Calculated properties

PBEsol run on Ga2Al5N7 (R3m) finished: volume = 10.7 Å³/atom
HSEsol+SOC run on Ga3 In1 P3 Sb1 (P3m1), -1.6% (112̄0) biaxial strain finished: volume = 22.6 Å³/atom
SOGGA run on CdZnSeTe (Pmm2) finished: volume = 27.7 Å³/atom
LDA run on Nb1 Si2 Ta2 Zr1 (Fmm2) finished: volume = 16.2 Å³/atom
r2SCAN run on SrCaAg2 (Fm-3m) finished: volume = 27.5 Å³/atom
PBEsol run on Al5 As6 In1 (C222) finished: volume = 23.6 Å³/atom
MEAM (force field) run on α-Ti finished: volume = 17.6 Å³/atom; vs measured: volume 17.66 Å³/atom (diffraction)
r2SCAN run on C1 Ge2 Sn1 (R3m), under 4 GPa pressure finished: volume = 18.6 Å³/atom
r2SCAN run on Al2 Hg2 Sr1 (Fmmm) finished: volume = 23.4 Å³/atom
PET-OMAD-S (machine-learned potential) run on Cd4 Se5 Sn1 (I4̄) finished: volume = 29.8 Å³/atom
PET-MAD-S 1.6 (machine-learned potential) run on ordered PbSi₀.₅Ge₁.₅ (Cm) finished: volume = 28.0 Å³/atom
PET-OMAD-S (machine-learned potential) run on SrRhSi3 (I4mm) finished: volume = 17.7 Å³/atom